Calculated properties

AM05 run on lanthanum(III) sulfide (La₂S₃) in Pnma, orthorhombic finished: volume = 24.2 Å³/atom [measured: volume 25.78 Å³/atom (diffraction)]
PBEsol run on alpha-MnMoO4 in C2/m finished: formation energy = -1.81 eV/atom [measured: formation enthalpy -284.8 kcal/mol (298 K, solution calorimetry)]
r2SCAN+rVV10, corrected for spin-orbit coupling run on Zr5Sn3 in P63/mcm finished: formation energy = -0.67 eV/atom [measured: formation enthalpy -569.6 kJ/mol (direct synthesis calorimetry)]
AM05 run on cubic diantimony trioxide finished: volume = 18.0 Å³/atom [measured: volume 17.34 Å³/atom (diffraction)]
HSEsol run on scheelite-type NaIO4 in I41/a finished: static dielectric constant = 8.3 [measured: static permittivity 6.3 (scheelite structure, polycrystal, 298 K)]
optB88-vdW run on iron(III) oxychloride (FeOCl) in Pmmn, orthorhombic finished: isotropic shear modulus = 25.1 GPa, isotropic Young's modulus = 62.7 GPa, isotropic Poisson's ratio = 0.251, elastic constant C11 = 127 GPa, elastic constant C12 = 53.9 GPa, elastic constant C13 = 17.0 GPa
r2SCANh run on ThOTe in P4/nmm (remark: it relaxed far from the starting structure) finished: volume = 24.4 Å³/atom [measured: volume 21.27 Å³/atom (100 K, diffraction)]
RPBE run on Tl4Ta2S11 in P-1 (remark: it relaxed far from the starting structure) finished: lattice constant a = 8.943 Å, lattice constant b = 9.889 Å, lattice constant c = 14.015 Å, cell angle α = 74.27 degrees, cell angle β = 87.67 degrees, cell angle γ = 84.18 degrees
r2SCAN run on PtSe2 in P-3m1 finished: theoretical band gap = 0.48 eV [measured: PtSe2 (1T, P-3m1): band gap 0.62 eV (film, bilayer, scanning tunneling spectroscopy)]
r2SCAN with its own U and V run on LuFeO₃ orthoferrite, DFT+U geometry obtained with the r2SCAN functional finished: spin moment of Fe = 4.00 μB [measured: LuFeO3 (P63cm): ordered moment 2.84 μB (for Fe, at 6 K, by neutron diffraction, on a bulk sol-gel sample)]
PBE run on zincblende cadmium(II) telluride in F4̄3m, cubic finished: TO phonon at Γ = 130 cm⁻¹ [measured: zone-centre TO phonon 140.7 cm⁻¹ (300 K)]
optB88-vdW run on CaPtO3 in Cmcm finished: lattice constant a = 3.171 Å, lattice constant b = 9.909 Å, lattice constant c = 7.399 Å [measured: a = 3.126, b = 9.92, c = 7.351 Å (on the paper's own axes)]
B3LYP run on OsTe2 in Pa-3 finished: theoretical least direct gap = 1.20 eV
RPBE run on Mg4Nb2O9 in P-3c1 finished: volume = 11.4 Å³/atom [measured: volume 10.79 Å³/atom (diffraction)]
G0W0 from r2SCAN run on double perovskite Sr₂CaWO₆ in P2₁/c, monoclinic, r2SCAN-optimized structure finished: theoretical band gap = 5.32 eV [measured: band gap 3.51 eV (double perovskite, powder, optical gap quoted from earlier work)]
PBEsol run on calcite-type GaBO3 in R-3c finished: theoretical least direct gap = 4.17 eV
revPBE run on monoclinic lithium zirconium oxide in C2/c, monoclinic finished: lattice constant a = 5.560 Å, lattice constant b = 9.117 Å, lattice constant c = 5.521 Å, cell angle β = 113.66 degrees [measured: a = 5.427, b = 9.031, c = 5.423 Å (powder X-ray diffraction, on the paper's own axes)]
rVV10 run on K₂Mn(SO₄)₂·2H₂O in P1̄, triclinic (remark: in its own antiferromagnetic order) finished: magnetic moment = 0.00 μB/atom
PBE run on lacunar spinel GaV₄Se₈ in F4̄3m, cubic finished: formation energy = -0.74 eV/atom
revPBE+D3 run on AuBe5-type ZrNi₅ in F4̄3m, cubic finished: lattice constant a = 6.603 Å [measured: a = 6.71 Å (powder X-ray diffraction)]
r2SCAN+rVV10 run on Fe₂MnGa in Fm3̄m, cubic (remark: in its own antiferromagnetic order) finished: magnetic moment = 0.00 μB/atom
r2SCAN run on pentasilver orthoperiodate (Ag₅IO₆) in R3̄c, rhombohedral finished: volume = 13.6 Å³/atom [measured: volume 13.63 Å³/atom (diffraction)]
r2SCANh run on willemite (zinc orthosilicate) finished: volume = 12.3 Å³/atom [measured: volume 12.52 Å³/atom (diffraction)]
r2SCAN run on NaB₁₅ in Imma, orthorhombic finished: lattice constant a = 5.837 Å, lattice constant b = 10.263 Å, lattice constant c = 8.425 Å [measured: a = 5.847, b = 10.298, c = 8.415 Å (diffraction, on the paper's own axes)]